Q: What does hybrid DFT (HSE06) give for Pb6S2SeTe3 in Pmmm (+1.5% biaxial strain in the (001) plane)?
A: The lattice constant a is 4.517 angstrom, the b is 6.419 angstrom, the lattice constant c is 13.23 angstrom, the D_calc is 7.657 g/cm^3, the mean nearest-neighbour distance is 3.145 angstrom and the d_min(Pb–first shell) is 3.115 angstrom.

Q: What does r²SCAN+D3(BJ) give for TiPt₂S₂Se₄ in No. 156 (at 0.5 GPa)?
A: The lattice constant a is 3.617 angstrom, the lattice constant c is 16.19 angstrom, the D_calc is 7.409 g/cm^3, the mean nearest-neighbour distance is 2.471 angstrom, the d_min(Se–first shell) is 2.481 angstrom and the largest Se–ligand distance in the first coordination shell is 2.587 angstrom.

Task: estimate the DFT (PBEsol) result for CrZrN₂ in No. 12 (↑↑ spin arrangement).
Answer: lattice constant a 10.22 angstrom, b 3.101 angstrom, lattice constant c 5.226 angstrom, D_calc 6.946 g/cm^3 and mean nearest-neighbour distance 2.079 angstrom

Task: estimate the hybrid DFT (HSE06) result for RaPtCl₆ in No. 166 ((0001) biaxial strain, ε = +1.5%).
Answer: lattice constant a 9.845 angstrom, lattice constant c 8.091 angstrom, D_calc 4.649 g/cm^3, mean nearest-neighbour distance 2.439 angstrom, d_min(Pt–first shell) 2.321 angstrom and largest Pt–ligand distance in the first coordination shell 2.321 angstrom

Task: estimate the DFT (r2SCAN) result for MnPd₄ in No. 2 (ε_[010] = +0.5%, uniaxial).
Answer: lattice constant a 3.932 angstrom, b 4.800 angstrom, lattice constant c 4.774 angstrom, D_calc 10.66 g/cm^3, mean nearest-neighbour distance 2.752 angstrom and d_min(Pd–first shell) 2.752 angstrom

Q: What does hybrid DFT (HSE06) give for Cu₂CdGeSe₂Te₂ in No. 5 ((010) biaxial strain, ε = -2.4%)?
A: The lattice constant a is 12.62 angstrom, the b is 6.169 angstrom, the lattice constant c is 5.844 angstrom, the D_calc is 5.913 g/cm^3, the mean nearest-neighbour distance is 2.480 angstrom and the d_min(Se–first shell) is 2.392 angstrom.

Task: estimate the hybrid DFT (HSE06) result for KB2SbO6 in R-3.
Answer: lattice constant a 4.892 angstrom, lattice constant c 18.39 angstrom, D_calc 3.638 g/cm^3 and mean nearest-neighbour distance 1.572 angstrom

Task: estimate the DFT (r2SCAN) result for Ge₁₃SiC₂ in No. 8 (ε_[001] = -1%, uniaxial).
Answer: lattice constant a 25.73 angstrom, b 3.823 angstrom, lattice constant c 6.528 angstrom, D_calc 5.320 g/cm^3, mean nearest-neighbour distance 2.234 angstrom and d_min(Si–first shell) 2.333 angstrom

Q: What does DFT (r2SCAN) give for CaHgGa₆ in No. 123 (at 5 GPa)?
A: The lattice constant a is 4.490 angstrom, the lattice constant c is 7.661 angstrom, the D_calc is 7.086 g/cm^3, the mean nearest-neighbour distance is 2.612 angstrom and the average nearest-neighbor distance at the 8-coordinate Hg site is 2.669 angstrom.

Q: What does DFT (r2SCAN) give for TaW₇ in No. 12 (ε_[100] = -0.8%, uniaxial)?
A: The lattice constant a is 5.466 angstrom, the b is 9.025 angstrom, the lattice constant c is 5.288 angstrom, the D_calc is 18.97 g/cm^3, the mean nearest-neighbour distance is 2.732 angstrom and the d_min(W–first shell) is 2.729 angstrom.

Task: estimate the hybrid DFT (HSE06) result for Ag₂In₂STe₃ in No. 5.
Answer: lattice constant a 13.84 angstrom, b 6.417 angstrom, lattice constant c 6.340 angstrom, D_calc 5.653 g/cm^3, mean nearest-neighbour distance 2.636 angstrom and lattice angle β of the conventional cell 116.1 °

Task: estimate the DFT (PBEsol) result for RhCo₃ in No. 44.
Answer: lattice constant a 2.560 angstrom, b 8.117 angstrom, lattice constant c 4.364 angstrom, D_calc 10.24 g/cm^3 and mean nearest-neighbour distance 2.478 angstrom

Task: estimate the hybrid DFT (HSE06) result for CaIn₂Te₄ in No. 97 ((001) biaxial strain, ε = -1.5%).
Answer: lattice constant a 8.110 angstrom, lattice constant c 7.117 angstrom, D_calc 5.535 g/cm^3, mean nearest-neighbour distance 2.897 angstrom, d_min(In–first shell) 2.806 angstrom and largest In–ligand distance in the first coordination shell 2.806 angstrom

In the lab, BaFe2P4O14 (C2/c) shows a = 10.586, b = 10.463, c = 9.685 Å (single crystal, 298 K, single-crystal X-ray diffraction, on the paper's own axes).
Q: What does DFT (PBEsol) give for BaFe2P4O14 in C2/c (remark: not the ground state)?
A: The lattice constant a is 10.62 angstrom, the b is 10.48 angstrom, the lattice constant c is 9.752 angstrom, the D_calc is 3.747 g/cm^3, the mean nearest-neighbour distance is 1.634 angstrom and the lattice angle β of the conventional cell is 103.1 °.

Task: estimate the DFT (r2SCAN) result for GeSn₆C in No. 160 (at 4 GPa).
Answer: lattice constant a 4.230 angstrom, lattice constant c 42.63 angstrom, D_calc 6.011 g/cm^3, mean nearest-neighbour distance 2.532 angstrom, d_min(C–first shell) 2.150 angstrom and largest C–ligand distance in the first coordination shell 2.150 angstrom

Experiment gives PbS (galena, Fm-3m) at ambient pressure a density of 7.6 g/cm³.
Q: What does r²SCAN+rVV10 give for PbS in No. 63 (at 6 GPa)?
A: The lattice constant a is 3.996 angstrom, the b is 11.12 angstrom, the lattice constant c is 4.183 angstrom, the D_calc is 8.549 g/cm^3, the mean nearest-neighbour distance is 2.661 angstrom and the d_min(Pb–first shell) is 2.661 angstrom.